{"compound": "InSiS₃", "space_group": "P3̄1m", "system": "-0.5% biaxial strain parallel to (0001)", "method": "r2SCAN+D4", "strain energy [meV per atom]": 0.568, "mean in-plane stress (negative in compression) [GPa]": -0.833}
{"compound": "AlB₂PAs₂", "space_group": "Imm2", "system": "+3.6% [010] uniaxial strain, lateral dimensions fixed", "method": "r2SCAN", "mean distance to the closest neighbouring atom [angstrom]": 2.113, "d_min(Al–first shell) [angstrom]": 2.317, "maximum first-shell Al–neighbour separation r_max [angstrom]": 2.478}
{"compound": "In₃Ni₂", "space_group": "P3̄m1", "system": "-1.6% [112̄0] uniaxial strain", "method": "PBEsol", "mean atomic volume [Å^3/atom]": 17.2, "lab value": "unstrained In3Ni2 (P-3m1): volume 17.65 Å³/atom (diffraction)"}
{"compound": "HgCd3Te4", "space_group": "Amm2", "method": "LDA+SOC", "mean atomic volume [Å^3/atom]": 33.0}
{"compound": "Hg₄SSe₃", "space_group": "Cm", "method": "MACE-MPA-0 (machine-learned potential)", "mean atomic volume [Å^3/atom]": 30.1}
{"compound": "HgSbS₃", "space_group": "Cmc2₁", "method": "rVV10", "E_form [eV/atom]": -0.17}
{"compound": "AuScGe", "space_group": "P6₃mc", "system": "+1% [112̄0] uniaxial strain", "method": "rev-vdW-DF2", "density of states within about 0.2 eV of the Fermi energy [states/eV per atom]": 0.319, "strain energy [meV per atom]": 0.681, "σ_uniaxial (tensile > 0) [GPa]": 1.156}
{"compound": "SrHOI", "space_group": "P6₃mc", "method": "LDA", "remark": "without LO-TO splitting", "highest optical phonon frequency at Γ [cm-1]": 3537}
{"compound": "SnRuCo₂", "space_group": "Fm3̄m", "method": "PET-OMat-S (machine-learned potential)", "lowest optical phonon frequency at Γ (imaginary shown as negative) [cm-1]": 145.2}
{"compound": "Sr2BN2I", "space_group": "R-3m", "method": "r2SCAN", "volumetric mass density [g/cm³]": 4.016, "mean distance to the closest neighbouring atom [angstrom]": 2.100, "lattice parameter a [angstrom]": 4.184, "c-axis length [angstrom]": 27.89, "mean distance between the iodine site and the 6 closest atoms [angstrom]": 3.484, "lab value": "Sr2BN2I (monoclinic): density 3.936 g/cm³ (calculated from X-ray cell)"}
{"compound": "AlNiCo₂", "space_group": "P4/mmm", "system": "-2% [110] uniaxial strain", "method": "HSE03", "magnetic moment per atom [μB/atom]": 0.85}
{"compound": "TiPdGe", "space_group": "P-62m", "system": "-0.5% uniaxial strain along [11-20]", "method": "PET-OMat-S (machine-learned potential)", "lowest optical phonon frequency at Γ (imaginary shown as negative) [cm-1]": 70.45}
{"compound": "AlCo₃Y₂", "space_group": "R3̄m", "method": "TPSS", "density of states within about 0.2 eV of the Fermi energy [states/eV per atom]": 0.926}
{"compound": "AlNb₂Zr", "space_group": "P4/mmm", "method": "optB88-vdW", "density of states within about 0.2 eV of the Fermi energy [states/eV per atom]": 1.013}
{"compound": "distrontium titanate", "space_group": "Pbam", "method": "GW (G0W0 from PBEsol)", "calculated smallest direct gap [eV]": 4.504}
{"compound": "In7N3Sb4", "space_group": "R3", "system": "at 2 GPa", "method": "PET-OMAD-S (machine-learned potential)", "remark": "without LO-TO splitting", "highest optical phonon frequency at Γ [cm-1]": 503}